Simulation summary

Calculations on VMoH4 (space group P4/mmm) with DFT-r2SCAN yield a bulk modulus B of 157 GPa.

Calculations on NaIrO2 (space group R-3m) with DFT-HSE06 yield a computed direct band gap of 3.48 eV and a computed E_g (with SOC) of 3.21 eV.

With Boltzmann equation in r²SCAN, with Zn's mass set to 9, we obtain for ZnBe4Se5 (space group I-4m2) (temperature: 300, grain: 20, mass of: Zn, mass: 9.0) a directionally averaged κ_L at 300 K from the r2SCAN phonon BTE with one element's mass altered of 54.18 W/mK, a lattice thermal conductivity along the most conductive direction at 300 K (BTE, r2SCAN, atomic mass of one element changed) of 62.95 W/mK, a lowest directional κ_L at 300 K (r2SCAN, phonon BTE, mass of one element altered) of 36.65 W/mK, a lattice thermal conductivity anisotropy κ_max/κ_min at 300 K with one element's mass changed (BTE, r2SCAN) of 1.72, a r2SCAN BTE isotope-pure κ_ph at T = 300 K, averaged over directions, with one element assigned a different mass of 89.12 W/mK and an average frequency-normalised phonon broadening at 300 K from Boltzmann transport in r2SCAN with a modified mass for one element of 0.33 %.

Calculations on the (10-12) surface of SnGe5O12 (space group P-31m) with DFT-r2SCAN yield an E_surf of 1.2 J/m^2.

Calculations on vaterite-type thulium borate (space group C2/c) with DFT-HSE06 (remark: 4f levels left out) yield a computed band gap of 7.5 eV.

When P (phase not stated) is measured, the formation enthalpy is -4.2 kcal/mol, or -0.182 eV/atom (relative to solid P4). With HSEsol, we obtain for P (space group Cmcm) (no spin) an E_form of 0.0 eV/atom.

With DFT-r2SCAN, we obtain for a (01-12) slab of Ti3Nb4WC8 (space group R-3m) an E_surf of 1.5 J/m^2.

When WSe2 (P63/mmc) is measured, the thermal conductivity is 40 W/(m K) (in the basal plane, 295 K, time-domain thermoreflectance) and the thermal conductivity is 2.45 W/(m K) (along c, 295 K, time-domain thermoreflectance). With r²SCAN+rVV10, we obtain for 2H-tungsten diselenide (space group P6_3/mmc) a κ_ph,a (300 K, r2SCAN BTE) of 57.50 W/mK, a κ_L along b at 300 K (r2SCAN, phonon BTE) of 57.50 W/mK, a κ_L along c at 300 K (r2SCAN-BTE) of 2.72 W/mK, a phonon mean free path at which the normalized cumulative κ_L reaches 0.5 (BTE with r2SCAN, T = 300 K) of 151.0 nm, an isotropic average of the lattice thermal conductivity tensor at 300 K without isotopic disorder (phonon Boltzmann equation, r2SCAN meta-GGA) of 42.24 W/mK and a proportion of heat-carrying phonon scattering due to four-phonon interactions in an r2SCAN BTE calculation at 300 K of 2.2 %.